{"compound": "Cs₂FeF₅", "space_group": "P4/mmm", "method": "r²SCAN", "largest local spin magnetic moment μ_spin [μB]": 4.122}
{"compound": "Na2FeBr4", "space_group": "Cmmm", "system": "spins parallel", "method": "HSEsol", "largest local spin magnetic moment μ_spin [μB]": 3.635}
{"compound": "UPtGa₅", "space_group": "P4/mmm", "measured": "ordered moment = 0.24 μB (for U, neutron diffraction)", "method": "r²SCAN", "remark": "not the ground state; doubtful", "largest local spin magnetic moment μ_spin [μB]": 1.226}
{"compound": "Ba2NiGe2O7", "space_group": "P-421m", "method": "r²SCAN0", "largest local spin magnetic moment μ_spin [μB]": 1.769}